Simulation summary

trigonal Rh2Pt7 (P-31m) by DFT-LDA (remark: doubtful: it includes the strain energy of another functional's geometry) -> formation energy per atom 0.0 eV/atom
tetragonal V4GaPb (P4/mmm) by MS0 -> density of states within about 0.2 eV of the Fermi energy 0.579 states/eV per atom
YbAu2 (Fd-3m) by GGA-PBEsol (remark: doubtful: two programs disagree under PBEsol) -> density of states within about 0.2 eV of the Fermi energy 0.517 states/eV per atom
tetragonal CrPt3 (I4/mmm), ↑↓↑↓ spin order by GGA-PBEsol -> average nearest-neighbor distance ⟨d_NN⟩ 2.717 Å
orthorhombic BaZnInGa2 (Imm2) by GGA-PBEsol -> lowest zone-centre optic mode frequency (negative when imaginary) 67.91 cm^-1
hexagonal stannous selenide (P-6m2) by HSE -> formation energy per atom -0.3 eV/atom [measured: SnSe (Pnma): formation enthalpy -88.7 kJ/mol, or -0.46 eV/atom (298.15 K)]
cubic CaSiO3 perovskite (Pm-3m), -1.5% biaxial strain in the (001) plane by r²SCAN -> volume per atom 9 Å3/atom [measured: unstrained CaSiO3 (P-1): volume 13.26 Å³/atom (diffraction)]
monoclinic Ag2CdSiSe3Te (Cm) by r²SCAN -> volume per atom 27 Å3/atom